DFT results

Crystal, Symmetry, Method, Volume [Å³/atom], experimental value
TiAl2Si, I-4m2, DFT (PBE), 14.9, -
V2IBr3, Pc, r2SCAN meta-GGA, 26.6, -
CaTiN2, I-42d, DFT (PBE), 14.6, "CaTiN2 (Pmmn): volume 13.41 Å³/atom (293 K, diffraction)"
TbScS3, R32, r2SCAN meta-GGA, 23.4, -